First-principles data

* As2 B7 In1 P6 [P3m1, trigonal], ε<sub>biax</sub> = -0.8% in the (0001) plane: DFT (LDA) density of states within about 0.4 eV of the Fermi level 0.111 states/eV per atom
* Al2 As1 In4 N5 [P3m1, trigonal]: DFT (LDA) density of states within about 0.4 eV of the Fermi level 0.188 states/eV per atom
* Ag5 Cr1 [Cmmm, orthorhombic], spin spiral with a rotation angle of 120°: DFT-PBEsol density of states within about 0.4 eV of the Fermi level 0.348 states/eV per atom, largest spin moment on one atom 3.714 μB, energy relative to the parallel start -3.807 meV per Cr atom
* Cd1 Hg1 Se2 [Fd-3m, cubic]: DFT-HSE06 density of states within about 0.4 eV of the Fermi level 0.313 states/eV per atom
* Al4 La1 Sc1 [Pmma, orthorhombic]: SCAN density of states within about 0.4 eV of the Fermi level 0.521 states/eV per atom
* Hf3 Si4 Ta4 Ti1 [Amm2, orthorhombic]: r2SCAN-L density of states within about 0.4 eV of the Fermi level 0.528 states/eV per atom
* Co1 Ni14 Pt1 [Amm2, orthorhombic]: DFT-PBEsol density of states within about 0.4 eV of the Fermi level 1.503 states/eV per atom, spin polarisation near the Fermi level -64.25 %, largest spin moment on one atom 1.736 μB
* Co3 P1 [I-4, tetragonal]: DFT-r2SCAN density of states within about 0.4 eV of the Fermi level 0.724 states/eV per atom, spin polarisation near the Fermi level -55.65 %, largest spin moment on one atom 1.824 μB
* B1 Ga1 Zr4 [P4/mcc, tetragonal], in the Ta<sub>4</sub>GaB lattice: DFT (LDA) (remark: doubtful: the average over energy may be far from the value at the Fermi level itself, and can even change the other way) density of states within about 0.4 eV of the Fermi level 0.856 states/eV per atom
* Co1 Fe6 Mn2 Ni3 [P4mm, tetragonal]: DFT-PBEsol (remark: doubtful) density of states within about 0.4 eV of the Fermi level 1.124 states/eV per atom, spin polarisation near the Fermi level -16.33 %, largest spin moment on one atom 2.524 μB
* Ga2 In5 N8 Sb1 [P3m1, trigonal]: TPSS density of states within about 0.4 eV of the Fermi level 0.124 states/eV per atom
* Ir4 Ni1 Pt1 [Pm, monoclinic]: HSEsol density of states within about 0.4 eV of the Fermi level 0.711 states/eV per atom, spin polarisation near the Fermi level 0.55 %, largest spin moment on one atom 1.353 μB
* Ca1 La1 Te4 Y2 [Imma, orthorhombic], Imma atomic arrangement with 46% mixed pairs: DFT-HSE06 density of states within about 0.4 eV of the Fermi level 0.445 states/eV per atom
* Ga1 Ni9 Sc2 [P4/mmm, tetragonal]: HSEsol density of states within about 0.4 eV of the Fermi level 0.230 states/eV per atom, spin polarisation near the Fermi level -38.96 %, largest spin moment on one atom 0.632 μB
* Pt3Ni4 [Immm], no spin: DFT-r2SCAN density of states within about 0.4 eV of the Fermi level 1.774 states/eV per atom, energy relative to the ferromagnetic start 129.3 meV per Ni atom
* Co4 Ge4 Ta3 [Immm, orthorhombic]: DFT-HSE06 density of states within about 0.4 eV of the Fermi level 0.321 states/eV per atom
* As9 Cs2 Hg12 Rb1 [Cmmm, orthorhombic]: GAM density of states within about 0.4 eV of the Fermi level 0.347 states/eV per atom
* VPb2 [Fddd]: DFT-r2SCAN density of states within about 0.4 eV of the Fermi level 0.733 states/eV per atom
* Nb15 V1 [Cmmm, orthorhombic], applied [001]–[100] shear of +2.25%: WC density of states within about 0.4 eV of the Fermi level 1.432 states/eV per atom
* W2VSnS8 [Imm2], -0.75% biaxial strain in the (010) plane: r2SCAN+rVV10 density of states within about 0.4 eV of the Fermi level 0.207 states/eV per atom, spin polarisation near the Fermi level 33.69 %, largest spin moment on one atom 1.246 μB
* Ti5Co2 [C2/c]: WC (remark: doubtful: the average over energy may be far from the value at the Fermi level itself, and can even change the other way) density of states within about 0.4 eV of the Fermi level 1.067 states/eV per atom
* FeB [Pnma], spins up-down-up-down: DFT-HSE06 density of states within about 0.4 eV of the Fermi level 0.149 states/eV per atom, largest spin moment on one atom 2.237 μB; vs observed: FeB (Pnma): ordered moment = 1.1 μB (for Fe, 4 K, magnetisation)
* Ag1 B1 Pt1 [P-3m1, trigonal], -2% strain applied along the [11-20] axis: DFT-PBEsol (remark: doubtful: the cells may differ in a second way, such as a distortion that only some of them made, so their differences needn't come from the stated change) density of states within about 0.4 eV of the Fermi level 0.375 states/eV per atom
* Ru2Co3Si10 [R-3m]: DFT-r2SCAN density of states within about 0.4 eV of the Fermi level 0.325 states/eV per atom